(001) rock salt IK surface, 7.0 Å film by LDA => CBM depth below vacuum 1.91 eV; vs measured: IK (Fm-3m): electron affinity 1.1 eV
LiI, (110) film, about 10 Å thick, with Ag for the outermost Li by HSE03 => ionization potential (IP) 6.36 eV
HfSnPt2S8 [C2/m] by PBE+D3(BJ) => directional harmonic mean hole mass ⟨1/mh*⟩⁻¹ 0.633 m_e, ΔE_mix vs. P2/m HfPtS4 and P2/m SnPtS4 23.10 meV atom⁻¹
loellingite As2Fe by MS2 => theoretical VBM–CBM gap 0.66 eV; vs measured: band gap 0.2 eV (marcasite, single crystal, electrical resistivity)
CdMgO4Zn2 [I-42m, no. 121] by PBEsol => theoretical VBM–CBM gap 0.80 eV
CdMg3SeTe3 [Pmm2], neutral Mg vacancy (next to 4 Te), 32-atom cell by PBEsol => theoretical widest band gap in the vicinity of the Fermi level 1.411 eV, theoretical gap between the highest occupied and lowest unoccupied levels 0.000 eV
Co4Cu7Si [P-43m, no. 215] by MACE-MPA-0 (machine-learned potential) => mean atomic volume 14.2 Å³ per atom
rutile GeO2 [P42/mnm], under -2% of biaxial strain in the (001) plane by HSE06@PBE => theoretical widest band gap in the vicinity of the Fermi level 3.662 eV, theoretical gap between the highest occupied and lowest unoccupied levels 3.662 eV; vs measured: unstrained GeO2 (rutile, P42/mnm): band gap 4.68 eV (10 K, optical absorption)
Mg4AlSb [R-3m], (11-20) surface, 7.0 Å film by LDA => electron work function 4.14 eV
(11-20) ordered Mg0.5Zn0.5O surface [R3m, no. 160], 8.1 Å film by PBEsol => CBM depth below vacuum 3.67 eV
(110) zinc blende MgSe surface, 6.3 Å film by PBE+D3(BJ)+SOC => theoretical minimum direct energy gap 2.698 eV; vs measured: bulk MgSe (zincblende, F-43m): band gap 4.0 eV
(010) ordered Zr0.5Ti0.5Si2 surface [Amm2, no. 38], 3.6 Å film by PBEsol => E_surf 2.24 J m-2